P1 Ru1 Se1 (P2₁/c); HSE; theoretical band gap: 2.0 eV
Cl5 Co1 Tl3 (I4/mcm); GGA-PBE; volume: 30 Å³/atom; vs expt.: volume 28.62 Å³/atom (diffraction)
H1 Li1 O2 V2 (P-3m1); r²SCAN; net magnetic moment: 0.0 μB/atom
Cs2 Gd1 I6 K1 (P2₁/c); GGA-PBE; theoretical band gap: 1.6 eV